Calculated properties

| Crystal | Space group | Case | Functional | Remark | Calculated band-gap energy [eV] | experiment |
|---|---|---|---|---|---|---|
| Zn$_{3}$CdSTe$_{3}$ | Cm | - | HSEsol+SOC | - | 1.71 | - |
| Mg3VO4 | P2/c | -1.2% biaxial strain in the (100) plane | PBEsol | - | 1.20 | - |
| MgAuAgIn | F$\bar{4}$3m | - | HSE06 | - | 0.00 | - |
| TaZrC$_{2}$ | R3m | - | PBEsol | - | 0.00 | - |
| ZrWTi$_{2}$Si$_{4}$ | Pm | - | optPBE-vdW | - | 0.00 | - |
| MgZn3S4 | P-4m2 | - | HSE06 | - | 3.59 | Zn0.75Mg0.25S (alloy, P63mc): band gap 3.95 eV (film, 300 K, optical transmission) |
| K$_{4}$CdBi$_{2}$ | R$\bar{3}$m | - | PBEsol+D3 | - | 0.48 | - |
| ordered HfS$_{1.5}$Te$_{0.5}$ | Pm | - | rVV10 | - | 0.00 | - |
| ceria (CeO2) | Fm-3m | +0.8% uniaxial strain along [110] | AM05 | - | 1.92 | unstrained CeO2 (Fm-3m): band gap 3.2 eV (approximate value) |
| SiGe | P-6m2 | +0.5% biaxial strain in the (0001) plane | HSE06 | - | 0.97 | Si0.5Ge0.5 (alloy, amorphous): optical gap 1.45 eV (film, hydrogenated a-Si,Ge:H, about 50 at.% Ge, glow discharge, Tauc plot) |
| Mg$_{4}$IrCu | I422 | external pressure of 7.5 GPa | HSE06 | - | 0.00 | - |
| ordered Sr$_{0.5}$Ca$_{0.5}$Ag | P4/mmm | - | PBEsol+SOC | - | 0.00 | - |
| MgZn$_{5}$S$_{2}$Te$_{4}$ | Cm | - | r2SCAN+rVV10 | - | 1.84 | - |
| orthorhombic tridymite (SiO$_{2}$) | C222$_{1}$ | ε$_{biax}$ = +1% in the (001) plane | r2SCAN | - | 6.29 | unstrained SiO2 (quartz, P3121): band gap 9.0 eV (approximate) |
| In$_{3}$GaP$_{3}$As | Amm2 | +3% biaxial strain parallel to (001), zero out-of-plane strain | TASK | - | 1.05 | - |
| Y$_{2}$CoPtB | P4/mmm | ε$_{biax}$ = +3% in the (110) plane | r2SCAN | - | 0.00 | - |
| Ga$_{2}$BAs$_{3}$ | I$\bar{4}$m2 | ε$_{biax}$ = +1.5% in the (001) plane | HSE12 | - | 1.54 | - |
| TiSe$_{2}$ | Pbcn | ε$_{biax}$ = -2.4% in the (001) plane | vdW-DF-C09 | - | 0.00 | unstrained TiSe2 (1T, normal state (1x1x1), P-3m1): band gap 0.08 eV (300 K, ARPES) |
| Sr$_{2}$YScNi$_{4}$Zn$_{2}$ | C222 | same cell size and shape as Sr$_{2}$YScPt$_{4}$Zn$_{2}$ | OFR2 | - | 0.00 | - |
| SrYPt$_{2}$Ga$_{2}$ | P$\bar{3}$m1 | - | LDA (VWN) | - | 0.00 | - |
| Cd4SSeTe2 | P-42m, no. 111 | - | r2SCAN | - | 0.93 | - |
| SrZnAs | C2/m | - | r2SCAN | - | 0.58 | - |
| Al$_{2}$Se$_{5}$ | I4/m | ε$_{biax}$ = +0.5% in the (001) plane | HSE06 | - | 2.37 | - |
| MgZrO$_{3}$ | R$\bar{3}$c | - | r2SCAN | - | 4.74 | - |
| Ca4LaB3O10 | Cm | at 7.5 GPa | r2SCAN+D3(BJ)-ATM+SOC | - | 5.26 | - |
| FeAu$_{2}$Sb | I4/mmm | - | PBEsol+DMFT | not the ground state | 0.00 | - |
| CsHgInI$_{6}$ | P312 | - | HSE06 | - | 2.56 | - |
| RuAsTe | P2$_{1}$/c | applied [100]–[010] shear of +5.4% | RS-DDH | - | 1.24 | - |
| BaPbF6 | R-3 | +6.75% shear strain between [1-100] and [0001] | HSE12s | - | 5.74 | - |
| CaLaAuGa | F-43m | - | HSEsol | - | 0.00 | - |
| Ti$_{3}$Pd$_{3}$GeSi$_{2}$ | P$\bar{6}$2m | - | PBEsol | - | 0.00 | - |
| TiTa$_{3}$C$_{2}$P$_{2}$ | P3m1 | same cell size and shape as TiV$_{3}$C$_{2}$P$_{2}$ | HSE06 | - | 0.00 | - |